First-principles data

MACE-MPA-0 (machine-learned potential) run on CdZnSe2 in I-42d, #122 finished: G_Hill = 18.06 GPa, Young's modulus E in the Hill approximation = 48.02 GPa, single-crystal elastic constant C11 = 61.89 GPa, single-crystal elastic constant C12 = 40.88 GPa, single-crystal elastic constant C13 = 40.05 GPa, single-crystal elastic constant C33 = 57.65 GPa
MACE-MPA-0 (machine-learned potential) run on cubic perovskite PbGeO3 finished: G_Hill = 87.47 GPa, Young's modulus E in the Hill approximation = 224.4 GPa, single-crystal elastic constant C11 = 240.5 GPa, single-crystal elastic constant C12 = 137.9 GPa, single-crystal elastic constant C44 = 125.1 GPa, Poisson's ratio νH in the Hill approximation = 0.283
LDA run on sphalerite (ZnS) finished: G_Hill = 37.43 GPa, Young's modulus E in the Hill approximation = 98.14 GPa, single-crystal elastic constant C11 = 116.7 GPa, single-crystal elastic constant C12 = 71.44 GPa, single-crystal elastic constant C44 = 52.43 GPa [measured: shear modulus = 31.2 GPa (β), Young's modulus = 75 GPa (zincblende), C11 = 104.6 GPa (single crystal, 300 K), C12 = 65 GPa (cubic, single crystal), C44 = 43.6 GPa (sphalerite, single crystal, 298 K)]
MACE-MPA-0 (machine-learned potential) run on Ir2N in Fm-3m (remark: doubtful: the cell is unstable against strain in DFT) finished: G_Hill = 90.73 GPa, Young's modulus E in the Hill approximation = 250.2 GPa, single-crystal elastic constant C11 = 730.8 GPa, single-crystal elastic constant C12 = 151.7 GPa, single-crystal elastic constant C44 = 30.42 GPa, Poisson's ratio νH in the Hill approximation = 0.379
SevenNet-0+D3(BJ) (machine-learned potential) run on Sc2GeSiO7 in C2/m, #12, ordered, space group C2/m, 100% unlike pairs finished: G_Hill = 56.30 GPa, Young's modulus E in the Hill approximation = 149.2 GPa, highest Γ-point phonon frequency of the simulation cell = 1056 1/cm, energy relative to the ordered Cm structure = 0.565 meV per atom
PET-OMat-S (machine-learned potential) run on Ga5NP3As in Imm2, #44 finished: G_Hill = 51.63 GPa, Young's modulus E in the Hill approximation = 128.0 GPa, Poisson's ratio νH in the Hill approximation = 0.240, empirical-model Hv = 7.796 GPa, longitudinal acoustic velocity (polycrystalline average) = 5.745 km/s, transverse wave speed cT in a polycrystalline solid = 3.362 km/s
PBE run on wurtzite InP in P63mc, #186 finished: G_Hill = 30.93 GPa, Young's modulus E in the Hill approximation = 79.07 GPa, single-crystal elastic constant C11 = 104.3 GPa, single-crystal elastic constant C12 = 42.23 GPa, single-crystal elastic constant C13 = 30.47 GPa [measured: InP (F-43m): shear modulus = 34 GPa, Young's modulus = 89 GPa]
PET-OMAD-S (machine-learned potential) run on Pb4MgSe3Te2 in R3m finished: G_Hill = 22.88 GPa, Young's modulus E in the Hill approximation = 59.05 GPa, Poisson's ratio νH in the Hill approximation = 0.290, longitudinal acoustic velocity (polycrystalline average) = 3.152 km/s, transverse wave speed cT in a polycrystalline solid = 1.714 km/s, Debye temperature from elastic wave velocities = 186.0 K
PET-MAD-S 1.6 (machine-learned potential) run on In8As5Sb3 in Pm finished: G_Hill = 22.25 GPa, Young's modulus E in the Hill approximation = 58.11 GPa, Poisson's ratio νH in the Hill approximation = 0.306, empirical-model Hv = 3.359 GPa, longitudinal acoustic velocity (polycrystalline average) = 3.773 km/s, transverse wave speed cT in a polycrystalline solid = 1.994 km/s
SevenNet-0 (machine-learned potential) run on Sn2SiGeO8 in Cmmm, #65 finished: G_Hill = 108.7 GPa, Young's modulus E in the Hill approximation = 279.4 GPa
EAM (force field) run on FeCoPd in P3m1, #156 finished: G_Hill = 52.77 GPa, Young's modulus E in the Hill approximation = 143.1 GPa, single-crystal elastic constant C11 = 264.0 GPa, single-crystal elastic constant C12 = 130.5 GPa, single-crystal elastic constant C13 = 105.9 GPa, single-crystal elastic constant C33 = 274.9 GPa
PET-OMAD-S (machine-learned potential) run on TlAlTe2 in I4/mcm finished: G_Hill = 15.82 GPa, Young's modulus E in the Hill approximation = 39.53 GPa, single-crystal elastic constant C11 = 40.39 GPa, single-crystal elastic constant C12 = 15.88 GPa, single-crystal elastic constant C13 = 15.82 GPa, single-crystal elastic constant C33 = 65.54 GPa